r2SCAN+rVV10 predicts that LuB (R-3m) has a bulk elastic modulus of 104 GPa.

DFT (r2SCAN) gives WTaB2 (Imma) a bulk elastic modulus of 329 GPa. Experimentally, Ta0.5W0.5B (alloy, Cmcm) has a bulk modulus of 337 GPa (radial X-ray diffraction in a diamond-anvil cell).

r2SCAN+rVV10 predicts that ordered Ga0.5Al0.5Te (R3m) has a bulk elastic modulus of 26 GPa.

r2SCAN+rVV10 gives PdS2 (palladium disulfide) (P2_1/c) a bulk elastic modulus of 52 GPa.

DFT (r2SCAN) predicts that BeCN2 (Cmc21) has a bulk elastic modulus of 201 GPa.

DFT (r2SCAN) gives Y5SbTe4 (I4/mmm) a bulk elastic modulus of 65 GPa.

DFT (r2SCAN) predicts that BeRuTcY2B3 (Pc) has a bulk elastic modulus of 175 GPa.

r2SCAN+U gives NiCdO3 (R-3) a bulk elastic modulus of 175 GPa.

DFT-PBEsol gives Sc3ZrNb2N6 (Cmcm) a bulk elastic modulus of 267 GPa.

DFT (r2SCAN) predicts that Fe4CoPd (P3m1) has a bulk elastic modulus of 181 GPa.

DFT (r2SCAN) gives CaGaO4B (Ccc2) a bulk elastic modulus of 88 GPa.

r2SCAN+U gives MoO3 (P63) a bulk elastic modulus of 80 GPa.

r2SCAN+rVV10 gives SnK2Cl2F2 (Pnma) a bulk elastic modulus of 21 GPa.

DFT (r2SCAN) predicts that SrCaScInTe4 (P2/m) has a bulk elastic modulus of 37 GPa.

r2SCAN+rVV10 gives Bi2Sb2TeSe5S2 (Cm) a bulk elastic modulus of 28 GPa.

DFT (r2SCAN) predicts that Ni4WTa3B4 (Pmn2_1) has a bulk elastic modulus of 301 GPa.